First-principles data

In3Ga5NAs7 (P1)
functional: PET-OMat-S (machine-learned potential)
ΔH_f: -0.07 eV/atom

MgZn2O3 (C2221), (110) surface, 8.6 Å film
functional: HISS
calculated band-gap energy: 3.75 eV
experiment: MgZn2O3 (alloy, P63mc): band gap = 3.99 eV (film, optical transmission)

Ru2Ni3PtAl6 (P4/mmm)
functional: r²SCAN
density of states within about 0.4 eV of the Fermi energy: 0.356 states/eV per atom

Ge7C (P-43m)
functional: optB88-vdW
density of states within about 0.4 eV of the Fermi energy: 0.099 states/eV per atom

HfFe4Pd (F-43m), neutral palladium on the hafnium site (Pd(Hf)), 24-atom cell, chemical potentials of the pure elements
functional: MACE-MPA-0 (machine-learned potential)
formation energy: 1.71 eV

Sr2MgGa3Sn4 (C222), antimony on the tin site (Sb(Sn)) (site 1 of 3), 1 out of 12
functional: PBEsol
energy of substitution: 0.10 eV

(110) Sc3ZnAl2 surface (P4/mmm), film 7.0 angstroms in thickness
functional: r²SCAN
remark: doubtful
density of states within about 0.2 eV of the Fermi energy: 0.803 states/eV per atom

wurtzite-stannite Cu2CdGeS4 (Pmn21), gallium on the germanium site (Ga(Ge)), 1 out of 4
functional: LDA
remark: doubtful: it includes the strain energy of another functional's geometry
energy of substitution: -0.64 eV

(11-20) Pd3Ge4 surface (R-3m), film 5.9 angstroms in thickness
functional: LDA
remark: doubtful: it includes the strain energy of another functional's geometry
surface energy γ: 1.16 J/m^2

MnCo4In (F-43m), neutral cobalt on the manganese site (Co(Mn)), 24-atom cell, chemical potentials of the pure elements
functional: HSE06
remark: doubtful: it includes the strain energy of another functional's geometry
formation energy: 0.82 eV

Sn5Ge5Si2 (Cm)
functional: HSE06
density of states within about 0.4 eV of the Fermi energy: 0.033 states/eV per atom

Sr3Pt4Al4 (I-42m), germanium on the aluminum site (Ge(Al)), 1 out of 12
functional: PBEsol
energy of substitution: 0.13 eV

CaMoO4 (C2/c), Ge substituting for Mo, 1 in 4
functional: HSE06
a: 5.230 Å
c-axis lattice parameter: 11.48 Å
mean dopant–neighbour distance over the 4 closest atoms: 1.775 Å
volumetric strain based on volume per atom: -0.251 %

Cu2ZnSnSSe3 (P1), chlorine on the sulfur site (Cl(S)), 1 out of 4
functional: SCAN+rVV10
remark: doubtful: it includes the strain energy of another functional's geometry
energy of substitution: 0.39 eV

V2WSi2 (P4/mbm), Ge substituting for Si, 1 in 12
functional: HSE06
density of states within about 0.4 eV of the Fermi energy: 0.492 states/eV per atom

Cd4ZnTe5 (Cm)
functional: PET-MAD-S 1.6 (machine-learned potential)
G_H: 14.31 GPa
Hill Young's modulus E_H: 38.28 GPa
Hill-averaged Poisson ratio: 0.338
polycrystalline longitudinal elastic wave velocity v_l: 3.209 km/s
polycrystalline shear wave velocity: 1.588 km/s
elastic Debye temperature θ_D: 164.2 K